In₈PAs₆Sb (Pmm2, no. 25) was studied in PBEsol, where its lattice constant a equals 8.656 Å, its lattice constant b equals 8.673 Å, its lattice constant c equals 6.103 Å, its density equals 5.512 g/cm³ and its mean distance to the nearest neighbour equals 2.624 Å.
Ti2SSe2Te (P3m1) was studied in rev-vdW-DF2, where its lattice constant a equals 3.481 Å, its lattice constant c equals 12.95 Å, its density equals 5.051 g/cm³, its mean distance to the nearest neighbour equals 2.562 Å, its shortest distance from Te to its first shell of neighbours equals 2.813 Å and its longest distance from Te to its first shell of neighbours equals 2.813 Å.
WMnCo2P2 (Pmn21) was studied in PBEsol, where its lattice constant a equals 3.540 Å, its lattice constant b equals 5.799 Å, its lattice constant c equals 6.664 Å, its density equals 10.16 g/cm³, its mean distance to the nearest neighbour equals 2.262 Å and its shortest distance from Co to its first shell of neighbours equals 2.179 Å.
Cu₆SbAsS₈ (Pm, no. 6) ((100) plane strained biaxially by +1.2%) was studied in PBE, where its lattice constant a equals 6.209 Å, its lattice constant b equals 7.647 Å, its lattice constant c equals 6.627 Å, its density equals 4.403 g/cm³, its mean distance to the nearest neighbour equals 2.319 Å and its shortest distance from Cu to its first shell of neighbours equals 2.298 Å.
tetragonal iron telluride was studied in rev-vdW-DF2, where its lattice constant a equals 3.616 Å, its lattice constant c equals 6.474 Å, its density equals 7.198 g/cm³ and its mean distance to the nearest neighbour equals 2.566 Å. In experiments on it, a = 3.81, c = 6.276 Å (powder X-ray diffraction) and the density is 6.8 g/cm³ (tetragonal, 298 K).
Within PBEsol, InB3N2As2 (R3m) is found to have a lattice constant a of 3.263 Å, a lattice constant c of 31.97 Å, a density of 5.494 g/cm³, a mean distance to the nearest neighbour of 1.768 Å, a shortest distance from As to its first shell of neighbours of 2.014 Å and a longest distance from As to its first shell of neighbours of 2.057 Å.
Within PBE, cubic perovskite strontium titanate is found to have a lattice constant a of 3.942 Å, a density of 4.972 g/cm³, a mean distance to the nearest neighbour of 2.134 Å, a shortest distance from Ti to its first shell of neighbours of 1.971 Å and a longest distance from Ti to its first shell of neighbours of 1.971 Å. In the lab, it shows a = 3.905 Å and a density of 5.13 g/cm³ (synthetic).
MgCo₃Cr₈O₁₆ (P4̄m2, no. 115) was studied in PBE+U, where its lattice constant a equals 5.990 Å and its lattice constant c equals 8.472 Å.
HfWO₅ (Pmn2₁, no. 31) ((010) plane strained biaxially by -1%) was studied in PBE, where its lattice constant a equals 3.822 Å, its lattice constant b equals 3.967 Å, its lattice constant c equals 13.21 Å, its density equals 7.333 g/cm³, its mean distance to the nearest neighbour equals 1.897 Å and its shortest distance from Hf to its first shell of neighbours equals 1.987 Å.
Within PBE, TbReMnGe₂ (Imma, no. 74) is found to have a lattice constant a of 3.989 Å, a lattice constant b of 4.154 Å and a lattice constant c of 21.34 Å.
NaHg2 (P6/mmm) was studied in PBEsol, where its lattice constant a equals 5.065 Å, its lattice constant c equals 3.152 Å, its density equals 10.06 g/cm³ and its mean distance to the nearest neighbour equals 3.000 Å. As measured, it has a = 5.029, c = 3.23 Å (modified AlB2 type) and a density of 9.94 g/cm³ (modified AlB2 type).
Ni₄SiGe₃ (Pmn2₁, no. 31) was studied in r2SCAN, where its lattice constant a equals 3.397 Å, its lattice constant b equals 10.60 Å, its lattice constant c equals 5.748 Å, its density equals 7.711 g/cm³, its mean distance to the nearest neighbour equals 2.310 Å and its shortest distance from Si to its first shell of neighbours equals 2.261 Å.
ScGeSe₂I (I4̄m2, no. 119) ((001) plane strained biaxially by -1.6%) was studied in PBEsol, where its lattice constant a equals 4.147 Å, its lattice constant c equals 16.71 Å, its density equals 4.650 g/cm³, its mean distance to the nearest neighbour equals 2.654 Å, its shortest distance from Se to its first shell of neighbours equals 2.546 Å and its longest distance from Se to its first shell of neighbours equals 2.701 Å.
GePbCSn (P-4m2) (-1.6% biaxial strain in the (001) plane) was studied in PBE, where its lattice constant a equals 3.960 Å, its lattice constant c equals 12.20 Å, its density equals 7.128 g/cm³, its mean distance to the nearest neighbour equals 2.434 Å, its shortest distance from Sn to its first shell of neighbours equals 2.288 Å and its longest distance from Sn to its first shell of neighbours equals 2.615 Å.
Within PBE+D3(BJ), AuGaSTe (R3m) (at 0.5 GPa) is found to have a lattice constant a of 4.183 Å, a lattice constant c of 19.98 Å, a density of 7.016 g/cm³, a mean distance to the nearest neighbour of 2.402 Å, a shortest distance from Ga to its first shell of neighbours of 2.242 Å and a longest distance from Ga to its first shell of neighbours of 2.242 Å.
Within r2SCAN, Zr₅C₂N₃ (C2/m, no. 12) (+0.75% [100] uniaxial strain) is found to have a lattice constant a of 10.46 Å, a lattice constant b of 4.624 Å, a lattice constant c of 7.357 Å, a density of 6.917 g/cm³, a mean distance to the nearest neighbour of 2.301 Å and a shortest distance from Zr to its first shell of neighbours of 2.288 Å.
Within r2SCAN, Sc₂In (P6₃/mmc, no. 194) is found to have a lattice constant a of 5.045 Å, a lattice constant c of 6.288 Å, a density of 4.905 g/cm³, a mean distance to the nearest neighbour of 2.990 Å, a shortest distance from In to its first shell of neighbours of 2.913 Å and a longest distance from In to its first shell of neighbours of 3.310 Å. Experimentally, it has a = 5.05, c = 6.3 Å (powder).
Ta₂NbCN₂ (Pm, no. 6) was studied in PBE, where its lattice constant a equals 5.223 Å, its lattice constant b equals 2.935 Å, its lattice constant c equals 5.300 Å, its density equals 11.61 g/cm³, its mean distance to the nearest neighbour equals 2.098 Å and its β of the conventional cell equals 119.4 °.
Within rev-vdW-DF2, Ge₂Y₂Te₅ (P3̄m1, no. 164) ((0001) plane strained biaxially by +3%) is found to have a lattice constant a of 4.425 Å, a lattice constant c of 17.01 Å, a density of 5.534 g/cm³, a mean distance to the nearest neighbour of 3.020 Å, a shortest distance from Ge to its first shell of neighbours of 3.032 Å and a longest distance from Ge to its first shell of neighbours of 3.068 Å.
Within PBE+D3(BJ), Mo₂Se₃Te (P3m1, no. 156) ((0001) plane strained biaxially by +0.8%) is found to have a lattice constant a of 3.358 Å, a lattice constant c of 12.92 Å, a density of 7.323 g/cm³, a mean distance to the nearest neighbour of 2.568 Å, a shortest distance from Mo to its first shell of neighbours of 2.533 Å and a longest distance from Mo to its first shell of neighbours of 2.706 Å.
Within PBE, Pb₈Cd₂S₅Te₅ (Cm, no. 8) (-2% [100] uniaxial strain) is found to have a lattice constant a of 31.19 Å, a lattice constant b of 4.397 Å, a lattice constant c of 9.094 Å, a density of 7.229 g/cm³, a mean distance to the nearest neighbour of 2.873 Å and a shortest distance from Cd to its first shell of neighbours of 2.618 Å.
Within PBEsol, CdZnSn₂O₆ (R3, no. 146) (+0.75% [0001] uniaxial strain) is found to have a lattice constant a of 5.390 Å, a lattice constant c of 14.48 Å, a density of 6.989 g/cm³, a mean distance to the nearest neighbour of 2.062 Å, a shortest distance from Zn to its first shell of neighbours of 2.052 Å and a longest distance from Zn to its first shell of neighbours of 2.295 Å.
TaNbAl6 (Cmmm) (-2.25% biaxial strain in the (010) plane) was studied in PBEsol, where its lattice constant a equals 5.289 Å, its lattice constant b equals 8.605 Å, its lattice constant c equals 5.289 Å, its density equals 6.012 g/cm³, its mean distance to the nearest neighbour equals 2.643 Å and its shortest distance from Al to its first shell of neighbours equals 2.642 Å.
rutile-type zirconia ((001) plane strained biaxially by +1%) was studied in PBEsol, where its lattice constant a equals 4.902 Å, its lattice constant c equals 3.223 Å, its density equals 5.284 g/cm³, its mean distance to the nearest neighbour equals 2.101 Å, its shortest distance from O to its first shell of neighbours equals 2.101 Å and its longest distance from O to its first shell of neighbours equals 2.118 Å. Experimentally, unstrained ZrO2 (α, monoclinic, P21/c) has a density of 5.68 g/cm³ (293 K).
DyY2CoGe2 (Pnma) was studied in PBE, where its lattice constant a equals 11.53 Å, its lattice constant b equals 4.124 Å and its lattice constant c equals 11.19 Å.
Within PBEsol, MnFeCo3Ni3 (P4mm) (+1% uniaxial strain along [110]) is found to have a lattice constant a of 3.503 Å, a lattice constant c of 6.917 Å, a density of 9.073 g/cm³, a mean distance to the nearest neighbour of 2.446 Å, a shortest distance from Ni to its first shell of neighbours of 2.450 Å and a longest distance from Ni to its first shell of neighbours of 2.488 Å.
Within r2SCAN, PbMg₅S₃Se₃ (Cm, no. 8) (at a pressure of 8 GPa) is found to have a lattice constant a of 13.34 Å, a lattice constant b of 4.042 Å, a lattice constant c of 9.676 Å, a density of 4.218 g/cm³, a mean distance to the nearest neighbour of 2.466 Å and a shortest distance from Se to its first shell of neighbours of 2.471 Å.
Within PBE, Ru₃PtPdNi (Pmm2, no. 25) is found to have a lattice constant a of 2.692 Å, a lattice constant b of 3.858 Å, a lattice constant c of 8.026 Å, a density of 13.22 g/cm³, a mean distance to the nearest neighbour of 2.568 Å and a shortest distance from Pd to its first shell of neighbours of 2.607 Å.
GaBAs₂ (R3m, no. 160) was studied in PBE, where its lattice constant a equals 3.736 Å, its lattice constant c equals 18.66 Å, its density equals 5.087 g/cm³, its mean distance to the nearest neighbour equals 2.199 Å, its shortest distance from B to its first shell of neighbours equals 2.079 Å and its longest distance from B to its first shell of neighbours equals 2.252 Å.
Within PBE, ErVB₄ (Pbam, no. 55) is found to have a lattice constant a of 5.981 Å, a lattice constant b of 11.58 Å and a lattice constant c of 3.419 Å. As measured, ErVB4 (Pbam) has a = 5.979, b = 11.573, c = 3.434 Å (293 K, diffraction, on the paper's own axes).
BaVN₂O₈ (C2/m, no. 12) was studied in PBE+U, where its lattice constant a equals 7.764 Å, its lattice constant b equals 4.965 Å, its lattice constant c equals 7.642 Å and its β of the conventional cell equals 96.80 °.
Within LDA, La2AuCoSb4 (P-4m2) (+0.75% biaxial strain in the (001) plane) is found to have a lattice constant a of 4.373 Å, a lattice constant c of 10.10 Å, a density of 8.781 g/cm³, a mean distance to the nearest neighbour of 2.924 Å, a shortest distance from Sb to its first shell of neighbours of 2.684 Å and a longest distance from Sb to its first shell of neighbours of 3.347 Å.